Computed values

zinc-blende HgSe (space group F-43m), +1.2% biaxial strain in the (111) plane; MACE-MPA-0 (machine-learned potential); volume 32 Å³/atom; vs lab value: unstrained HgSe (F-43m): volume 28.15 Å³/atom (diffraction)
ordered Ga0.75Al0.25N (space group Pm, No. 6), -2% biaxial strain in the (001) plane; PBE+D3; mean electron mass 0.22 m_e
ZnSiN2 (space group R3m); PBEsol+D3(BJ); computed band gap 0.8 eV
GaAlNAs (space group Pmm2, No. 25); GGA-PBEsol; lowest optical phonon at the zone centre (negative if imaginary) 117.9 cm⁻¹